DFT results

ordered RbMg0.5Cd0.5F3 [No. 225], +2% biaxial strain in the (001) plane
functional: SevenNet-l3i5+D3(BJ) (machine-learned potential)
volume per atom: 16.0 Å³/atom

PdNb2S6 [C2/m], at 0.5 GPa
functional: r2SCAN+D3(BJ)
volume per atom: 19.0 Å³/atom

NbRuGe [P-6m2]
functional: WC
volume per atom: 15.3 Å³/atom

In2CdS4 [No. 160]
functional: rev-vdW-DF2
volume per atom: 24.7 Å³/atom
observed: In2CdS4 (Fd-3m): volume 22.48 Å³/atom (diffraction)

PbHg3S2Se2 [Fmm2]
functional: PBEsol
volume per atom: 29.1 Å³/atom

CoLa2MgO6 [No. 148], -0.8% uniaxial strain along [0001]
functional: SOGGA11
volume per atom: 11.4 Å³/atom

TaP [No. 187]
functional: mBEEF
volume per atom: 15.4 Å³/atom

TaAg3SSe3 [No. 160], -1% biaxial strain in the (11-20) plane
functional: PET-OMat-S (machine-learned potential)
volume per atom: 29.9 Å³/atom

ordered NbFeRuAl0.75Ga0.25 [No. 215]
functional: PET-OMat-S (machine-learned potential)
volume per atom: 14.0 Å³/atom

Pt2Hf2VS10 [No. 164]
functional: r2SCAN+D3(BJ)
volume per atom: 19.9 Å³/atom

ordered Hf0.5Zr0.5OSe [No. 25], at 6 GPa
functional: rSCAN
volume per atom: 18.8 Å³/atom

PdAuSn [F-43m]
functional: PBEsol
volume per atom: 20.5 Å³/atom

Al5IrHf2 [No. 12]
functional: r²SCAN
volume per atom: 16.8 Å³/atom

CoZrSi [No. 62]
functional: SevenNet-0 (machine-learned potential)
volume per atom: 14.9 Å³/atom

Cd4AuIrBa2 [No. 38]
functional: PBEsol
volume per atom: 25.4 Å³/atom

AlW5Ti6 [No. 71], +3% uniaxial strain along [100]
functional: EAM (force field)
volume per atom: 17.0 Å³/atom